Simulation summary

W2SiGeO8 [Pm]
functional: SevenNet-l3i5+D3(BJ) (machine-learned potential)
remark: doubtful: it relaxed to a cell whose proportions differ from the given one's by over 8%; without LO-TO splitting
maximum zone-center phonon frequency (no LO-TO splitting): 943 cm-1

rhombohedral ordered Cd0.5Zn0.5Se [#160]
functional: Stillinger-Weber (force field)
remark: without LO-TO splitting
maximum zone-center phonon frequency (no LO-TO splitting): 318 cm-1

CuAu-I-type GaSb0.5As0.5, (110)-plane biaxial strain: -1.6%
functional: LDA
remark: without LO-TO splitting
maximum zone-center phonon frequency (no LO-TO splitting): 255 cm-1

TlCuTiN2 [P-4m2]
functional: PET-MAD-S 1.6 (machine-learned potential)
remark: without LO-TO splitting
maximum zone-center phonon frequency (no LO-TO splitting): 533 cm-1

rutile SnO2
functional: r²SCAN
remark: without LO-TO splitting
maximum zone-center phonon frequency (no LO-TO splitting): 763 cm-1
experiment: highest zone-centre phonon = 781 cm⁻¹ (Raman)

cubic Mg2FeH6 [#225]
functional: GGA-PBEsol
remark: without LO-TO splitting
maximum zone-center phonon frequency (no LO-TO splitting): 1928 cm-1
experiment: highest zone-centre phonon = 1873 cm⁻¹ (Raman and inelastic neutron scattering)

tetragonal ordered Sn0.5Si0.5C [#115], (100) plane strained biaxially by +1%, remaining dimensions unchanged
functional: GGA-PBEsol
remark: without LO-TO splitting
maximum zone-center phonon frequency (no LO-TO splitting): 690 cm-1

rhombohedral ordered W0.5Mo0.5N [#146]
functional: GGA-PBEsol
remark: without LO-TO splitting
maximum zone-center phonon frequency (no LO-TO splitting): 637 cm-1

rhombohedral SrMgBr4 [#166]
functional: PET-MAD-S 1.6 (machine-learned potential)
remark: without LO-TO splitting
maximum zone-center phonon frequency (no LO-TO splitting): 278 cm-1

tetragonal NbP [#109]
functional: GGA-PBEsol
remark: without LO-TO splitting
maximum zone-center phonon frequency (no LO-TO splitting): 392 cm-1
experiment: highest zone-centre phonon = 391 cm⁻¹ (single crystal, Raman at room temperature)

C15 MgCu2
functional: r²SCAN
remark: without LO-TO splitting
maximum zone-center phonon frequency (no LO-TO splitting): 307 cm-1

Ca3PF3 [Pm-3m]
functional: GGA-PBE
remark: without LO-TO splitting
maximum zone-center phonon frequency (no LO-TO splitting): 390 cm-1

hexagonal LaNi3Pb2 [#191]
functional: PET-OMat-S (machine-learned potential)
remark: without LO-TO splitting
maximum zone-center phonon frequency (no LO-TO splitting): 212 cm-1

1T-HfSe2 [P-3m1], -3% biaxial strain in the (0001) plane
functional: optB88-vdW
remark: without LO-TO splitting
maximum zone-center phonon frequency (no LO-TO splitting): 226 cm-1

cubic ordered Ba0.5Sr0.5NbO3 [#225]
functional: MACE-MPA-0 (machine-learned potential)
remark: without LO-TO splitting
maximum zone-center phonon frequency (no LO-TO splitting): 657 cm-1

monoclinic InGaAl4N6 [#8]
functional: SevenNet-l3i5 (machine-learned potential)
remark: without LO-TO splitting
maximum zone-center phonon frequency (no LO-TO splitting): 750 cm-1

monoclinic ordered Ge1.5Si1.5N4 [#5]
functional: LDA
remark: without LO-TO splitting
maximum zone-center phonon frequency (no LO-TO splitting): 926 cm-1

tetragonal SiO2 [#141], -1.6% [100] uniaxial strain
functional: non-SCC DFTB (tight binding)
remark: without LO-TO splitting
maximum zone-center phonon frequency (no LO-TO splitting): 1095 cm-1
experiment: unstrained SiO2 (rutile (stishovite), P42/mnm): highest zone-centre phonon = 967 cm⁻¹ (Raman scattering)

Cu3In [Pm-3m]
functional: MACE-MPA-0 (machine-learned potential)
remark: without LO-TO splitting
maximum zone-center phonon frequency (no LO-TO splitting): 191 cm-1

CdI2-type SiS2 [P-3m1]
functional: PBE+D3(BJ)
remark: without LO-TO splitting
maximum zone-center phonon frequency (no LO-TO splitting): 571 cm-1
experiment: SiS2 (bulk chain structure of edge-sharing tetrahedra, Ibam): highest zone-centre phonon = 630 cm⁻¹ (Raman)

tetragonal ordered Mg0.75Zn0.25O [#123]
functional: GGA-PBEsol
remark: without LO-TO splitting
maximum zone-center phonon frequency (no LO-TO splitting): 602 cm-1

tetragonal SrCoCO2 [#123]
functional: PET-OMat-S (machine-learned potential)
remark: without LO-TO splitting
maximum zone-center phonon frequency (no LO-TO splitting): 437 cm-1

tetragonal GeO2 [#141]
functional: rigid-ion Morse (force field)
remark: without LO-TO splitting
maximum zone-center phonon frequency (no LO-TO splitting): 851 cm-1
experiment: GeO2 (rutile, P42/mnm): highest zone-centre phonon = 870 cm⁻¹ (single crystal, B2g, Raman)

monoclinic Mn2SiMoO7 [#8]
functional: MACE-MPA-0 (machine-learned potential)
remark: without LO-TO splitting
maximum zone-center phonon frequency (no LO-TO splitting): 909 cm-1

ferroelectric LiNbO3 [R3c], +1.6% uniaxial strain along [0001], other dimensions held
functional: GGA-PBEsol
remark: without LO-TO splitting
maximum zone-center phonon frequency (no LO-TO splitting): 870 cm-1
experiment: unstrained LiNbO3 (R-3): highest zone-centre phonon = 738 cm⁻¹ (powder, Raman scattering)

rock-salt InN [#225], at the lattice parameters of HfN
functional: GGA-PBE
remark: without LO-TO splitting
maximum zone-center phonon frequency (no LO-TO splitting): 348 cm-1
experiment: InN (F-43m): highest zone-centre phonon = 457 cm⁻¹ (film, Raman scattering)

orthorhombic W2CrS6O3 [#65]
functional: PET-OMat-S (machine-learned potential)
remark: doubtful: it relaxed to a cell whose proportions differ from the given one's by over 8%; without LO-TO splitting
maximum zone-center phonon frequency (no LO-TO splitting): 645 cm-1

rhombohedral ordered Ga0.5Al0.5As0.5Sb0.5 [#160]
functional: PET-OMAD-S+D3(BJ) (machine-learned potential)
remark: without LO-TO splitting
maximum zone-center phonon frequency (no LO-TO splitting): 336 cm-1

CoCuAl [I4mm]
functional: MACE-MPA-0 (machine-learned potential)
remark: without LO-TO splitting
maximum zone-center phonon frequency (no LO-TO splitting): 284 cm-1

cubic Ba2ZrPbO6 [#225], (111) plane strained biaxially by +2%, remaining dimensions unchanged
functional: GGA-PBEsol
remark: without LO-TO splitting
maximum zone-center phonon frequency (no LO-TO splitting): 700 cm-1

cubic KCdF3
functional: GGA-PBEsol
remark: without LO-TO splitting
maximum zone-center phonon frequency (no LO-TO splitting): 438 cm-1

cubic C [#227], (001)-plane biaxial strain: +1%
functional: CHGNet 0.3.0 (machine-learned potential)
remark: without LO-TO splitting
maximum zone-center phonon frequency (no LO-TO splitting): 1009 cm-1
experiment: unstrained C (diamond, Fd-3m): highest zone-centre phonon = 1332 cm⁻¹ (single crystal, T2g, Raman)